Calculated properties

With PBEsol, we obtain for cubic strontium cobaltite a volume per atom of 11 Å3/atom. Experiment gives it a volume of 11.23 Å³/atom (diffraction).
With PBE, we obtain for SnZrHf2O8 [Pmm2] a formation energy per atom of -3.0 eV/atom.
Calculations on ordered Zn0.5Cd0.5Te [P-4m2] with MACE-MPA-0 (machine-learned potential) yield a formation energy per atom of -0.5 eV/atom.
Calculations on Sn2GeAs4 [P21/m] with PET-OMAD-S (machine-learned potential) yield a formation energy per atom of 0.2 eV/atom.
With B3LYP, we obtain for rubidium nickel chloride [P63/mmc] (-2.25% biaxial strain in the (0001) plane) a maximum spin magnetic moment on a single atom of 1.632 μ_B. Experimentally, unstrained RbNiCl3 (P63/mmc) has an ordered moment of 1.3 μB (for Ni, extrapolated to 0 K, neutron diffraction).
Calculations on MnSnSr2O6 [P-3m1] with PBE0 (remark: not the ground state) yield a calculated band gap of 4.7 eV.
Calculations on ordered SnSe0.4Te0.6 [R-3m] (+1.2% uniaxial strain along [0001]) with PBEsol yield a volume per atom of 29 Å3/atom.
With PBE, we obtain for ordered Sn0.5Ge0.5S [R3m] a volume per atom of 23 Å3/atom.
With rVV10, we obtain for ordered Co2Ge0.5Si0.5 [Pmc21] (no spin) a calculated band gap of 0.0 eV.
Calculations on SnSi6Ge7 [R3] with vdW-DF2 (remark: doubtful) yield a me* of 0.15 m_e.
With PET-OMat-S (machine-learned potential), we obtain for sodium oxide [Fm-3m] (+2.4% biaxial strain in the (110) plane) a volume per atom of 15 Å3/atom. Measurements on unstrained Na2O (Fm-3m) find a volume of 14.25 Å³/atom (diffraction).
With PBEsol, we obtain for Co3Pd3Si2Ge [Pm] a minimum distance from Si to its nearest neighbors of 2.198 angstrom and a distance from Si to its farthest first-shell neighbor of 2.732 angstrom.